Calculated properties

Compound & Symmetry & Case & Method & Result & experiment \\
\hline
W$_{5}$Mo$_{2}$C$_{7}$ & Cm & +1.2% uniaxial strain along [001] & r²SCAN & calculated E$_{gap}$ 0.00 eV & - \\
Ti2N2O & Cmc21 & -1.5% uniaxial strain along [100] & GGA-PBE & calculated E$_{gap}$ 2.06 eV & - \\
EuSnN$_{2}$ & P3m1 & - & HSEsol & highest spin moment of any atom 6.365 μ_B & - \\
ZnSnAs$_{2}$ & P$\bar{4}$m2 & - & PBE0 & calculated E$_{gap}$ 1.04 eV & ZnSnAs2 (I-42d): band gap 0.7 eV (polycrystal, thermal gap from Arrhenius slope of high-temperature conductivity) \\